When Sn2FeH6 [Fm-3m] (at the lattice parameters of Pb2FeH6) is calculated with GGA-PBE, the calculated band-gap energy is 0.39 eV.

We ran GFN1-xTB (tight binding) on Zr4SSe6Te [P3m1] (remark: doubtful: it relaxed to a cell whose proportions differ from the given one's by over 8%) and found that its mean atomic volume is 24.4 Å³/atom.

We ran GGA-PBE on ZnTiCO [R3m] and found that its mean atomic volume is 12.8 Å³/atom.

We ran GGA-PBEsol on CuZr [Cm] ((010) in-plane biaxial strain of +1%) and found that its maximum first-shell bond length around zirconium is 3.365 angstrom and its out-of-plane strain ε⊥ for the (010) orientation is -0.998 %.

When sphalerite ZnTe is calculated with GGA-PBE (remark: without LO-TO splitting), the top zone-centre optical mode is 173 1/cm. Experimentally, it has a highest zone-centre phonon of 176.8 cm⁻¹ (inelastic neutron scattering at room temperature).

We ran PET-OMAD-S+D3(BJ) (machine-learned potential) on zinc-blende GaSb [F-43m] (-2.4% uniaxial strain along [001]) (remark: without LO-TO splitting) and found that its top zone-centre optical mode is 228 1/cm. In the lab, unstrained GaSb (zinc blende, F-43m) shows a highest zone-centre phonon of 225.6 cm⁻¹ (Raman scattering).

When a sheet of GeSb2Se2Te2 (+0.75% uniaxial strain along a shortest lattice vector) is calculated with HSE (remark: doubtful: the step to a band edge, which was taken from another method's bands, may not hold here), the calculated band-gap energy is 0.84 eV.

When Co2RuSi [Fm-3m] is calculated with r²SCAN, the D(E) averaged from about 0.2 eV below to about 0.2 eV above EF is 0.502 states/eV per atom, the average vF is 5.150 10⁵ m/s, the spin polarisation in the vicinity of the Fermi level is -27.43 % and the maximum local spin moment is 1.704 Bohr magnetons.